cubic Pd3Gd (No. 221) by rev-vdW-DF2 (remark: in its own antiferromagnetic order) → net magnetization 0.00 μ_B/atom [expt.: saturation moment per atom = 1.75 μB (cubic AuCu3 type, 1.8 K, isothermal magnetisation)]
cubic GaMnNi2 (No. 225) by r2SCAN → net magnetization 1.19 μ_B/atom [expt.: saturation moment per atom = 1.05 μB]
9R-RuBaO3 by PBE+D3 → net magnetization 0.01 μ_B/atom [expt.: RuBaO3 (3C cubic perovskite, Pm-3m): saturation moment per atom = 0.16 μB]
monoclinic CuBa2TeO6 (No. 12) by revPBE+D3 (remark: in its own antiferromagnetic order) → net magnetization 0.00 μ_B/atom
tetragonal EuLi2GeS4 (No. 121) by vdW-DF-cx → net magnetization 0.87 μ_B/atom
wolframite-type MoMnO4 (No. 13) by B3LYP (remark: in its own antiferromagnetic order) → net magnetization 0.00 μ_B/atom
orthorhombic FeYO3 by revTPSS (remark: in its own antiferromagnetic order) → net magnetization 0.00 μ_B/atom
C15 Fe2Zr by revPBE+D3 → net magnetization 0.99 μ_B/atom [expt.: saturation moment per atom = 1.07 μB (C15)]
RbOs2O6 (Fd-3m) by r²SCAN0 (remark: in its own antiferromagnetic order) → net magnetization 0.00 μ_B/atom
Eu3In2P4 (Pnnm) by revPBE → net magnetization 2.32 μ_B/atom
AlCr2C MAX phase (No. 194) by revTPSS (remark: in its own antiferromagnetic order) → net magnetization 0.00 μ_B/atom
rutile-type NiF2 by vdW-DF3-opt2 (remark: in its own antiferromagnetic order) → net magnetization 0.00 μ_B/atom